hexagonal Ti2RhPtSi2 (space group P-6m2, no. 187) by HSE06 => volume 14.1 Å³/atom
trigonal NbVMo (space group P3m1, no. 156) by LDA => volume 14.8 Å³/atom
tetragonal Nb2RuNi (space group P4/mmm, no. 123) by PET-OMat-S (machine-learned potential) => volume 15.2 Å³/atom
tetragonal CaCu2SiTe4 (space group I-42m, no. 121) by HSE06 => volume 29.8 Å³/atom
AgPt (space group P4/mmm), 3 + 3 superlattice by HSEsol+SOC => volume 15.7 Å³/atom
CdZnS2 (space group P3m1) by r2SCAN => volume 22.4 Å³/atom
polar orthorhombic hafnia (space group Pca21, no. 29), under 10 GPa pressure by LDA => volume 10.2 Å³/atom [experiment: HfO2 (P21/c) at ambient pressure: volume = 11.53 Å³/atom (diffraction)]
cubic BaCaAuAs (space group F-43m, no. 216) by WC => volume 27.0 Å³/atom